First-principles data

Formula & Space group & Functional & Average volume per atom [Å3/atom] & measured \\
\hline
CsN$_3$ & P4/mmm & r2SCAN+rVV10 & 22.0 & - \\
MgCoGe & P4/nmm & r²SCAN & 15.2 & - \\
Rb$_2$Te$_2$S & Cc & r2SCAN+rVV10 & 36.5 & - \\
rock-salt InSe & - & PBE & 26.0 & - \\
Cu$_3$I$_2$Br & Imm2 & r²SCAN & 25.7 & - \\
half-Heusler LaPdBi & - & r2SCAN+rVV10 & 27.2 & - \\
K$_2$BeBr$_4$ & P2$_1$/m & r²SCAN & 31.2 & - \\
westerveldite (FeAs) & - & r²SCAN & 14.0 & volume 13.81 Å³/atom (diffraction) \\
PbPtS2 & P4212 & r²SCAN & 22.3 & - \\
CsLiIr$_4$B$_4$ & P4/mmm & PBE & 16.1 & - \\
BaY4In5 & P4/mmm & PBE & 28.8 & - \\
TlScO$_2$ & R$\bar{3}$m & r2SCAN+rVV10 & 14.4 & - \\
NaPd3H2 & P-3m1 & r2SCAN+rVV10 & 12.0 & - \\
RbAcTiO$_4$ & P2$_1$/c & r²SCAN & 16.8 & - \\
SrSnSe2 & Pmn21 & r²SCAN & 29.7 & - \\
YPdPo & F$\bar{4}$3m & r2SCAN+rVV10 & 25.7 & - \\
Hg$_3$In$_2$Ga$_4$S$_{12}$ & I$\bar{4}$ & r2SCAN+rVV10 & 23.6 & - \\
KBa$_2$PdH$_5$ & I4/mcm & r²SCAN & 18.7 & - \\
YScO$_2$Te & Cmmm & HSE06 & 17.7 & - \\
BiWO$_4$Cl & P4/nmm & HSE06+D3 & 15.7 & - \\
Lu$_3$Y$_2$Pt$_2$In & Cmcm & r²SCAN & 24.3 & - \\
La$_3$SbS$_3$ & R3c & r2SCAN+rVV10 & 25.9 & - \\
Li$_2$IrZn & F$\bar{4}$3m & r²SCAN & 13.1 & - \\
MgAl$_2$Se$_2$S$_2$ & R$\bar{3}$m & r2SCAN+rVV10 & 19.6 & - \\
CaZnN & P4/nmm & r2SCAN+rVV10 & 15.4 & - \\
LiRhO$_2$ & I4$_1$/amd & r2SCAN+rVV10 & 9.4 & - \\
LaP$_2$ & P2$_1$/c & r2SCAN+rVV10 & 22.7 & LaP2 (Cc): volume 22.77 Å³/atom (diffraction) \\
CsSnCl$_3$ & Pnma & r2SCAN+rVV10 & 33.3 & CsSnCl3 (Pm-3m): volume 33.35 Å³/atom (diffraction) \\
ZnSiSb2 & I-42d & r²SCAN & 27.5 & - \\
CuHgIO$_6$ & C2/m & r2SCAN+rVV10 & 14.5 & - \\
Zr2TlN & P63/mmc & r2SCAN+rVV10 & 17.5 & - \\
CsMgPt$_5$P$_2$ & P4/mmm & r2SCAN+rVV10 & 19.1 & - \\